DFT results

According to MACE-MPA-0 (machine-learned potential), NbAg4 (space group I4/m) (remark: without LO-TO splitting) has a highest optical phonon frequency at Γ of 166 cm^-1. At the r²SCAN level, CuIn (space group P6_3/mmc) shows an a-axis length of 4.176 Å, a c of 4.925 Å, a ρ of 7.963 g cm⁻³, a mean nearest-neighbour (NN) spacing of 2.585 Å, a shortest Cu nearest-neighbour distance of 2.462 Å and a distance from copper to the furthest atom in its first coordination sphere of 2.707 Å. According to GGA-PBEsol, HgMg3S3Se (space group R3m) (remark: doubtful) has an ε_s of 9.4. According to PET-OMat-S (machine-learned potential), Ti2ZrAl6 (space group P6/mmm) has a C44 of 71.35 GPa, a ν (Hill average) of 0.261, a longitudinal wave velocity of the polycrystalline aggregate of 6.783 km s⁻¹, a v_t (polycrystal) of 3.858 km s⁻¹ and an elastic Debye temperature θ_D of 497.7 K. At the HSE06 level, Ca2RhCuGa (space group Imm2) (remark: without LO-TO splitting) shows a highest optical phonon frequency at Γ of 232 cm^-1. At the HSE06 level, BaLa2O4 (space group Fd-3m) shows a K_0 of 94 GPa. At the PET-OMat-S (machine-learned potential) level, Sn4SiGe5 (space group R3m) shows a v_t (polycrystal) of 2.410 km s⁻¹ and an elastic Debye temperature θ_D of 261.1 K. At the GGA-PBEsol level, RbLiH2I4 (space group I222) shows a direction-averaged hole mass m_h (harmonic mean) of 0.713 m_e, a Hill-averaged shear modulus G_H of 4.70 GPa, a Hill-averaged Young's modulus of 12.13 GPa, a ν (Hill average) of 0.290 and a longitudinal wave velocity of the polycrystalline aggregate of 2.049 km s⁻¹. At the r²SCAN level, Sn7S3Se4 (space group R3m) shows an enthalpy of formation of -0.41 eV atom⁻¹. At the r²SCAN level, Au2SnSSe2 (space group Cmc21) shows a ρ of 6.494 g cm⁻³, a mean nearest-neighbour (NN) spacing of 2.426 Å, an a-axis length of 13.83 Å, a cell length b of 8.296 Å, a c of 6.264 Å and an average of the 4 shortest interatomic distances from the Au site of 2.782 Å. According to DSH, ZrSnPtS4Se2 (space group Cm) has a theoretical VBM–CBM gap of 1.39 eV. At the vdW-DF-cx level, LiIn2PS2 (space group I-4m2) shows a direction-averaged hole mass m_h (harmonic mean) of 0.371 m_e. According to PET-OMAD-S (machine-learned potential), Zn7SeS5Te (space group Cm) has a K_0 of 69 GPa. At the HSE06 level, Ga2GeS (space group I-42d) shows a theoretical VBM–CBM gap of 1.46 eV. At the HSE06 level, Ge3N4 (space group P31c) (uniaxial strain ∥ [11-20]: -2.4%) shows a theoretical direct band gap of 4.009 eV. According to HSE06+D3(BJ), Zr2SnS5Se (space group P3m1) (under an applied pressure of 2 GPa) (remark: without LO-TO splitting) has a highest optical phonon frequency at Γ of 380 cm^-1. According to r²SCAN, Sr4PbO5 (space group I4) (remark: doubtful) has a direction-averaged hole mass m_h (harmonic mean) of 0.853 m_e. According to MN15-L, InAl2P2Sb (space group Imm2) has a theoretical VBM–CBM gap of 0.37 eV. According to GGA-PBEsol, LaCoPoO6 (space group P312) has an atomic volume of 13.5 Å³/atom. At the HSE06 level, α-SrAl2O4 shows a theoretical direct band gap of 6.024 eV. Experiment gives it a band gap of 6.5 eV. At the r²SCAN level, Y2InAlS6 (space group R3) shows a direction-averaged hole mass m_h (harmonic mean) of 0.538 m_e. At the SevenNet-l3i5 (machine-learned potential) level, Be5STe4 (space group R3m) (biaxial ε_∥ = +1%, (10-10) plane) shows an atomic volume of 21.4 Å³/atom. At the PBEsol+D3(BJ) level, CsSnFBr2 (space group P2_1/m) (under an applied pressure of 6 GPa) shows a lowest optical-branch frequency at the BZ center (negative for an imaginary mode) of 48.48 cm^-1. According to EAM (force field), Ti2WPt (space group Fm-3m) (remark: without LO-TO splitting) has a highest optical phonon frequency at Γ of 230 cm^-1.